DFT results

Formula, Symmetry, Case, experimental value, Functional, Shear modulus G [GPa], Modulus of elasticity in tension [GPa]
Na2BaTa2O7, I4/mmm, -, -, r²SCAN, 60, 155
tetragonal Co9Si4B2, "I-42m, No. 121", -, -, r²SCAN, 121, 311
hexagonal Al3RuZr2, "P6_3/mmc, No. 194", -, -, r²SCAN, 92, 228
rhombohedral Sb2Te3, -, -, "shear modulus = 18 GPa (polycrystal, 300 K, resonant ultrasound), Young's modulus = 45 GPa (polycrystal, 300 K, resonant ultrasound)", r2SCAN+rVV10, 20.2, 49.8
tetragonal VSnO4, "I4_1md, No. 109", -, -, r2SCAN+U, 103, 266
orthorhombic Co5Mg2B4, "Fmmm, No. 69", -, -, r²SCAN, 102, 258
tetragonal NbErSi, "I4/mmm, No. 139", -, -, r²SCAN, 40, 108
rhombohedral Ca2NCl, "R-3m, No. 166", -, -, r²SCAN, 44, 107
orthorhombic Sc2Ba2O5, "Pbam, No. 55", -, -, r²SCAN, 54, 138
CsSb2S4, P-1, -, -, r²SCAN, 10, 24
rhombohedral GeTe, -, -, "shear modulus = 20 GPa (resonant ultrasound spectroscopy at room temperature), Young's modulus = 50.9 GPa (resonant ultrasound spectroscopy at room temperature)", r2SCAN+rVV10, 29, 68
Zr3Al3C5, P63/mmc, -, "shear modulus = 157 GPa (ceramic), Young's modulus = 374 GPa (ceramic)", r²SCAN, 165, 391
monoclinic Na2B12H12, -, -, -, r²SCAN, 7, 17
orthorhombic TbCuSO7H3, "Pnma, No. 62", -, -, r2SCAN+U, 39, 101
rhombohedral AlFe3Li4O8, "R-3m, No. 166", -, -, r2SCAN+U, 86, 213
triclinic Li2N8H24Te2, "P-1, No. 2", -, -, r2SCAN+rVV10, 5, 14
CaPbF6, Fm-3m, -, -, r²SCAN, 22, 59
orthorhombic TiHfSb, "Pnma, No. 62", -, -, r²SCAN, 60, 155
rhombohedral Ag7Na6, "R-3m, No. 166", -, -, r²SCAN, 14, 38
orthorhombic Sc7Ge2Te2, "Imm2, No. 44", no spin, -, r²SCAN, 42.8, 108
cupromolybdite (Mo2Cu3O9), -, -, -, r²SCAN, 29.5, 75
monoclinic Hg3TeS2, "Cc, No. 9", -, -, r2SCAN+rVV10, 13, 36
monoclinic Mg2C3, "C2/m, No. 12", -, -, r²SCAN, 69, 172
orthorhombic TiYB4, "Pbam, No. 55", -, -, r²SCAN, 176, 406
orthorhombic ZnTb4Si3, "Pmm2, No. 25", -, -, r²SCAN, 56.3, 138
monoclinic MoFeLaCaO6, "Pc, No. 7", -, -, r2SCAN+U, 76, 201
rhombohedral Ti3MnSe6, "R-3, No. 148", -, -, r2SCAN+rVV10, 40, 96
Zr2NbH6, Immm, -, -, r²SCAN, 21, 60
tetragonal MnO, "I-4m2, No. 119", -, "MnO (cubic, Fm-3m): Young's modulus = 173 GPa (polycrystal, 293 K); MnO (manganosite, Fm-3m): shear modulus = 68.1 GPa (single crystal, 298 K, Hill average from single-crystal moduli)", r2SCAN+rVV10, 23, 66
AgGaTeSe, I212121, -, -, r²SCAN, 17, 46
orthorhombic Ni2Hf3Si3, "Cmcm, No. 63", -, -, r²SCAN, 103, 258
tetragonal VHfGe, "I4/mmm, No. 139", -, -, r²SCAN, 88, 219